## alpha-quartz germania (P3_121)
PET-OMat-S (machine-learned potential) results
volume: 14.4 Å³ per atom
measured: volume = 13.53 Å³/atom (diffraction)

## TiP-type hafnium phosphide
r2SCAN results
volume: 18.0 Å³ per atom

## CdMg2O3 (P-3m1)
PET-OMat-S (machine-learned potential) results
volume: 11.0 Å³ per atom

## Ba4CoCuHg2O8 (I4/mmm)
PET-OMat-S (machine-learned potential) results
volume: 19.1 Å³ per atom

## Ni2CuAl3 (Cmmm)
EAM (force field) results
volume: 13.5 Å³ per atom

## cubic perovskite BaNbO3 (Pm-3m)
MACE-MPA-0 (machine-learned potential) results
volume: 14.3 Å³ per atom
measured: volume = 13.18 Å³/atom (diffraction)

## AgMgN (Pnma)
PET-MAD-S 1.6 (machine-learned potential) results
volume: 13.2 Å³ per atom

## Ge4LaSr (P6/mmm)
PET-OMat-S (machine-learned potential) results
volume: 25.4 Å³ per atom

## ordered Sn0.5Ge0.5O2 (P2_12_12)
PBE results
volume: 10.9 Å³ per atom

## GeO8SiSn2 (P1)
LDA results
volume: 13.2 Å³ per atom

## Zr2GeSiO8 (I-4)
PBEsol results
volume: 10.2 Å³ per atom

## L21 AlNbNi2
r2SCAN results
volume: 13.1 Å³ per atom

## Y2Zn17 (R-3m)
r2SCAN results
volume: 15.5 Å³ per atom
measured: volume = 16.07 Å³/atom (diffraction)

## Ba2Sr2MoRuO8 (Amm2)
r2SCAN results
volume: 14.6 Å³ per atom

## NiPtSi2 (P4mm)
PET-OMat-S (machine-learned potential) results
volume: 13.3 Å³ per atom

## trigonal Te (P3121)
PBE results
volume: 35.0 Å³ per atom
measured: volume = 34.00 Å³/atom (diffraction)

## CoFeMnSi (F-43m)
PBE results
volume: 11.0 Å³ per atom

## TiZrSnSiO8 (P-1)
MACE-MPA-0 (machine-learned potential) results
volume: 11.1 Å³ per atom

## CoNiSi2 (P4/mmm)
SevenNet-0 (machine-learned potential) results
remark: doubtful: it relaxed to a cell whose proportions differ from the given one's by over 8%
volume: 11.2 Å³ per atom

## ordered ZrSe1.25S0.75 (P1)
r2SCAN results
volume: 22.5 Å³ per atom

## Sn3Si (I-42d)
SevenNet-l3i5 (machine-learned potential) results
volume: 25.3 Å³ per atom

## HfTiZrNbO8 (P2)
LDA results
volume: 12.8 Å³ per atom

## HgInGaSe4 (C2)
PET-OMat-S (machine-learned potential) results
volume: 28.6 Å³ per atom

## AgCuZn (Imma)
PBEsol results
volume: 15.2 Å³ per atom

## B1 lithium bromide
PBE results
volume: 20.9 Å³ per atom
measured: volume = 20.81 Å³/atom (diffraction)

## ordered Ge0.5Si0.5O2 (C222_1)
PBEsol results
volume: 14.5 Å³ per atom

## H2Mg2O3 (P-3m1)
CHGNet 0.3.0+D3(BJ) (machine-learned potential) results
volume: 8.3 Å³ per atom

## Al3InGa4O12 (P-3m1)
PBE results
volume: 10.6 Å³ per atom

## ordered In0.75Al0.25P (I-42m)
PBE results
volume: 25.2 Å³ per atom

## Al6Co (I4/mmm)
SevenNet-l3i5 (machine-learned potential) results
volume: 15.2 Å³ per atom

## Si4TaW (Cmmm)
PET-OMat-S (machine-learned potential) results
volume: 14.2 Å³ per atom

## ordered Ga0.2Al0.8Sb (R3m)
PET-MAD-S 1.6+D3(BJ) (machine-learned potential) results
volume: 29.0 Å³ per atom